Computed values

Q: What does DFT-HSE06 give for a nanosheet of InSbSeTe2 (space group R3m) (1L)?
A: The theoretical E_g is 0.61 eV.

Q: What does DFT-PBE give for the (010) face of VMnAlB2 (space group Amm2) (film thickness 8.7 Å) (remark: doubtful: it includes the strain energy of another functional's geometry)?
A: The surface energy per unit area is 3.11 J/m2.

Q: What does r2SCAN+rVV10 give for a nanosheet of tetragonal SnO (2-layer)?
A: The CBM depth below vacuum is 3.55 eV.
In experiments on SnO (P4/nmm), the electron affinity is 3.8 eV (printed film about 4 nm thick, UPS).

Task: estimate the DFT (LDA) result for Ba2ZrSnO6 (space group Fm-3m).
Answer: Voigt–Reuss–Hill shear modulus 101.5 GPa, polycrystalline Young's modulus (Hill) 254.4 GPa, elastic modulus C11 323.4 GPa, elastic modulus C12 96.48 GPa, elastic modulus C44 94.17 GPa and VRH Poisson's ratio 0.254

Task: estimate the DFT-PBEsol result for InGaTeSe (space group Ima2).
Answer: crystallographic density D_x 6.101 g/cm^3, mean nearest-neighbour distance 2.689 Å, cell length a 6.450 Å, b lattice parameter 8.138 Å, c-axis lattice parameter 8.112 Å and average bond length from Se to its 2 closest atoms 2.441 Å

Task: estimate the DFT-PBEsol result for the (100) face of TiNbO4 (space group Cmmm) (film thickness 6.6 Å).
Answer: work function φ 4.72 eV

Q: What does DFT-PBE give for Ba2BiTaO6 (space group C2/m)?
A: The theoretical smallest direct gap is 2.589 eV.
Experimentally, Ba2BiTaO6 (R-3) has a band gap of 3.2 eV (film, 40 nm, optical absorption).

Task: estimate the DFT-PBEsol result for a (110)-oriented slab of MnCo2Si (around 8 angstroms thick, outermost cobalt swapped out for iron) (remark: doubtful).
Answer: density of electronic states g(E) within roughly 0.2 eV on either side of the Fermi level 0.926 states/eV per atom

Task: estimate the DFT-PBE result for the (11-20) face of Sc2CSe (space group P3m1) (film thickness 7.6 Å).
Answer: mean nearest-neighbour distance 2.196 Å, geometric slab thickness excluding atomic radii 6.840 Å and minimum interatomic distance 1.974 Å

Task: estimate the DFT-PBE result for the (100) face of LaNi2Ge2 (space group I4/mmm) (film thickness 8.3 Å) (remark: doubtful: it includes the strain energy of another functional's geometry).
Answer: surface energy per unit area 1.18 J/m2

Task: estimate the SevenNet-0 (machine-learned potential) result for PbCdTe2 (space group R-3m).
Answer: Voigt–Reuss–Hill shear modulus 12.49 GPa, polycrystalline Young's modulus (Hill) 33.90 GPa, elastic modulus C11 54.01 GPa, elastic modulus C12 33.49 GPa, elastic modulus C13 31.36 GPa and elastic modulus C33 55.71 GPa

Q: What does WC give for the (010) surface of Pt2Si (space group Pnma) (7.3 Å film)?
A: The work function φ is 4.89 eV.
Experimentally, Pt2Si (I4/mmm) has a work function of 5.6 eV (approximate mid-value of reported values).

Task: estimate the PET-OMAD-S (machine-learned potential) result for Si3C2Ge (space group Imm2).
Answer: atomic volume 13.1 Å³ per atom

Q: What does HSEsol give for BaPbTiSnO6 (space group F-43m)?
A: The theoretical E_g is 4.22 eV.

Q: What does rSCAN give for neutral Se on the Mo site (Se_Mo) (next to 3 Se and 3 Te) in ordered MoSe0.5Te1.5 (space group P3m1) (24-atom cell, chemical potentials of the pure elements) (remark: doubtful: it includes the strain energy of another functional's geometry)?
A: The E_form is 4.70 eV.

Q: What does SCAN give for the neutral O vacancy (V_O) in tetragonal rutile SnO2 (supercell of 24 atoms)?
A: The theoretical widest DOS gap near the Fermi level E_F is 1.370 eV and the theoretical electronic gap between occupied and empty levels is 1.370 eV.
In experiments on undoped SnO2 (rutile, P42/mnm), the band gap is 3.5 eV.

Task: estimate the DFT (LDA) result for a neutral interstitial H atom (H_i) in NbSi2 (space group P3212) (niobium-rich, 27 atoms/cell) (remark: doubtful: it includes the strain energy of another functional's geometry).
Answer: E_form 0.37 eV

Q: What does DFT-PBE give for TaSiC2 (space group R3m)?
A: The atomic volume is 12.4 Å³ per atom.

Q: What does PBE+D3(BJ) give for the neutral Se vacancy (V_Se) (site 2 of 2) in SnSSe (space group P3m1) (supercell of 24 atoms)?
A: The average outward displacement of the defect's nearest neighbors is 0.000 Å and the greatest distance moved by any host atom is 0.625 Å.

Task: estimate the DFT-PBE result for the (10-10) face of CaGa2 (space group P63/mmc) (film thickness 7.8 Å).
Answer: mean nearest-neighbour distance 2.874 Å, geometric slab thickness excluding atomic radii 6.797 Å and minimum interatomic distance 2.722 Å

Q: What does SevenNet-l3i5+D3(BJ) (machine-learned potential) give for Mg2Ga3AlO8 (space group R-3m)?
A: The elastic modulus C44 is 67.38 GPa, the maximum zone-centre phonon frequency ω_max of the modelled cell is 678.9 1/cm, the VRH Poisson's ratio is 0.307, the polycrystalline longitudinal sound velocity is 7.617 km s⁻¹, the polycrystalline transverse sound velocity is 4.016 km s⁻¹ and the Debye temperature (elastic) is 613.9 K.

Q: What does PBE+D3(BJ) give for γ-GaSe?
A: The theoretical widest DOS gap near the Fermi level E_F is 0.791 eV and the theoretical electronic gap between occupied and empty levels is 0.791 eV.
Experimentally, GaSe (R3m) has a band gap of 2.0 eV.

Q: What does WC give for a sheet of SnPb3S2Se2 (remark: doubtful: it includes the strain energy of another functional's geometry)?
A: The ΔH_f is -0.42 eV atom⁻¹.

Q: What does PBE+D3 give for ordered GeAs0.5P0.5 (space group Cm) (remark: doubtful: it includes the strain energy of another functional's geometry)?
A: The ΔH_f is -0.01 eV atom⁻¹.

Q: What does DFT-PBE give for the (110) surface of W6C5 (space group C2/m) (8.7 Å film)?
A: The theoretical E_g is 0.00 eV.

Q: What does r2SCAN+rVV10 give for the (11-20) face of ordered Sn0.5Ge0.5S0.5Se0.5 (space group R3m) (film thickness 6.0 Å) (remark: doubtful: it includes the strain energy of another functional's geometry)?
A: The surface energy per unit area is 0.46 J/m2.

Task: estimate the CHGNet 0.3.0 (machine-learned potential) result for the (100) face of IrCoNiSi6 (space group Imm2) (film thickness 7.6 Å).
Answer: surface energy per unit area 0.76 J/m2

Q: What does DFT-PBEsol give for Pb substituting for Li (site 1 of 2) in Li2TaNbO6 (space group R3) (1 in 8) (remark: doubtful: it includes the strain energy of another functional's geometry)?
A: The substitution energy E_sub is 4.31 eV.

Task: estimate the DFT-PBE result for a nanosheet of ordered Hf0.5Zr0.5SeTe (space group Pm) (1L).
Answer: density of electronic states g(E) within roughly 0.2 eV on either side of the Fermi level 0.195 states/eV per atom

Q: What does DFT (LDA) give for the (110) face of cubic BAs (film thickness 20.4 Å)?
A: The ionization potential is 5.23 eV.

Task: estimate the DFT-r2SCAN result for the (110) face of 3C-GaP (film thickness 7.8 Å).
Answer: ionization potential 5.66 eV
Experiment gives the (110) surface of GaP (F-43m) an ionisation energy of 5.95 eV ((110) face).

Task: estimate the DFT-PBE result for ordered CdS0.75Te0.25 (space group Pmm2).
Answer: theoretical E_g 0.39 eV